Formula & Space group & Case & experimental value & Theory & Result \\
\hline
fcc palladium & - & (001) biaxial strain, ε = +2.25% & unstrained Pd (Fm-3m): volume = 14.75 Å³/atom (diffraction) & DFT-PBEsol & mean atomic volume 14.7 Å3/atom \\
cubic K3Bi & Fm-3m & - & - & HSE06@PBE & calculated smallest direct gap 0.722 eV \\
B2 ScRu & - & - & volume = 16.43 Å³/atom (diffraction) & DFT-PBE & mean atomic volume 16.5 Å3/atom \\
PtCoO2 & R-3m & - & - & DFT (LDA) & N(E) within ~0.2 eV of EF 0.213 states/eV per atom; avg. Fermi velocity vF 5.330 10⁵ m/s \\